Calculated properties

HSEsol predicts that delafossite CoPdO₂ (#166) has a cell length a of 2.798 Å and a unit-cell edge length c of 17.470 Å. In experiments on it, a = 2.83, c = 17.743 Å (delafossite).

PBE gives Bi₂CdS₄ (#12) a cell length a of 13.311 Å, a b lattice parameter of 4.028 Å, a unit-cell edge length c of 14.952 Å and a lattice angle β of 116.02 °. In experiments on it, a = 13.12, b = 3.986, c = 14.623 Å (single crystal, 296.2 K, single-crystal X-ray diffraction, on the paper's own axes).

HSE06 gives zero-dimensional perovskite Cs₄PbBr₆ (#167) a cell length a of 13.975 Å and a unit-cell edge length c of 17.479 Å. Experiment gives Cs4PbBr6 (R-3c) a = 13.722, c = 17.299 Å (293 K, diffraction).

r2SCAN+D3 predicts that hcp Ru has a cell length a of 2.694 Å and a unit-cell edge length c of 4.249 Å. As measured, Ru (P63/mmc) has a = 2.706, c = 4.282 Å (hcp).

vdW-DF3-opt2 predicts that D024 ZrPd₃ has a cell length a of 5.639 Å and a unit-cell edge length c of 9.268 Å. In the lab, it shows a = 5.612, c = 9.235 Å (DO24).

rVV10 gives EuPd₂Si₂ (#139) a cell length a of 4.277 Å and a unit-cell edge length c of 9.997 Å. In the lab, it shows a = 4.16 Å (50 K).

RPBE gives In (I4/mmm) a cell length a of 3.386 Å and a unit-cell edge length c of 5.022 Å. In experiments on it, a = 4.594 Å (face-centred tetragonal, face-centred tetragonal cell).

vdW-DF-cx gives TaPt3 (P21/m) a cell length a of 4.879 Å, a b lattice parameter of 5.546 Å, a unit-cell edge length c of 9.295 Å and a lattice angle β of 100.62 °.

B3LYP predicts that Na₂W₂O₇ (#64) has a cell length a of 7.258 Å, a b lattice parameter of 12.055 Å and a unit-cell edge length c of 15.061 Å. Experiment gives it a = 7.216, b = 11.899, c = 14.716 Å (diffraction, on the paper's own axes).

vdW-DF-cx predicts that rhombohedral TiF₃ (#167) has a cell length a of 5.532 Å and a unit-cell edge length c of 13.568 Å. In the lab, TiF3 (R-3c) shows a = 5.434, c = 13.642 Å (diffraction).

PBE+D3 predicts that MgIn₂S₄ (#74) has a cell length a of 7.639 Å, a b lattice parameter of 7.554 Å and a unit-cell edge length c of 10.697 Å.

SCAN predicts that cubic Sc₂O₃ (#206) has a cell length a of 9.817 Å. When it is measured, a = 9.846 Å (cubic C-type (bixbyite)).

rev-vdW-DF2 gives BaFe₂Se₃ (#62) a cell length a of 11.587 Å, a b lattice parameter of 5.354 Å and a unit-cell edge length c of 9.049 Å. As measured, BaFe2Se3 (Pnma) has a = 11.883, b = 5.414, c = 9.141 Å (5 K, diffraction, on the paper's own axes).

optB86b-vdW predicts that pyrochlore Yb₂Ti₂O₇ has a cell length a of 10.055 Å. Experimentally, Yb2Ti2O7 (Fd-3m) has a = 10.003 Å (cubic pyrochlore, 15 K, neutron powder diffraction).

r2SCAN+D3 gives CaTa2O6 (Pnma) a cell length a of 11.063 Å, a b lattice parameter of 7.485 Å and a unit-cell edge length c of 5.340 Å. In the lab, it shows a = 11.068, b = 7.505, c = 5.378 Å (diffraction, on the paper's own axes).

rev-vdW-DF2 gives LiNiPO4 (Pnma) a cell length a of 10.017 Å, a b lattice parameter of 5.858 Å and a unit-cell edge length c of 4.688 Å. Experiment gives LiNiPO4 (Pnma) a = 10.033, b = 5.857, c = 4.679 Å (powder X-ray diffraction, on the paper's own axes).

LDA predicts that LuCo3 (R-3m) has a cell length a of 4.745 Å and a unit-cell edge length c of 23.269 Å. When it is measured, a = 4.955, c = 24.101 Å (PuNi3 type, X-ray diffraction).

AM05 predicts that CeNiC₂ (#38) has a cell length a of 3.769 Å, a b lattice parameter of 4.497 Å and a unit-cell edge length c of 5.897 Å. Measurements on it find a = 3.874, b = 4.546, c = 6.159 Å (orthorhombic Amm2, 293 K, single crystal XRD, on the paper's own axes).

revPBE+D3 gives B2 TiNi a cell length a of 2.950 Å. In the lab, it shows a = 2.996 Å (cubic, X-ray diffraction).

revPBE+D3 predicts that Sr₂InNbO₆ (#14) has a cell length a of 5.742 Å, a b lattice parameter of 5.791 Å, a unit-cell edge length c of 9.967 Å and a lattice angle β of 125.26 °. Experimentally, it has a = 5.735, b = 5.742 Å (neutron powder diffraction, on the paper's own axes).

r2SCAN+D3 gives Hf₃Ge₂ (#127) a cell length a of 7.087 Å and a unit-cell edge length c of 3.683 Å. Experiment gives Hf3Ge2 (P4/mbm) a = 7.06, c = 3.72 Å (U3Si2 type).

r2SCAN+D4 gives hexagonal Mn3Ge (P63/mmc) a cell length a of 5.322 Å and a unit-cell edge length c of 4.387 Å. Experiment gives it a = 5.347 Å (D0_19, composition Mn3.4Ge).

PBEsol predicts that chalcopyrite LiInTe2 (I-42d) has a cell length a of 6.456 Å and a unit-cell edge length c of 12.591 Å. Experiment gives it a = 6.418, c = 12.498 Å (chalcopyrite).

AM05 predicts that CdI2-type PdTe₂ has a cell length a of 4.043 Å and a unit-cell edge length c of 5.064 Å. Experiment gives it a = 4.037 Å (trigonal 1T (CdI2 type), single crystal, X-ray diffraction).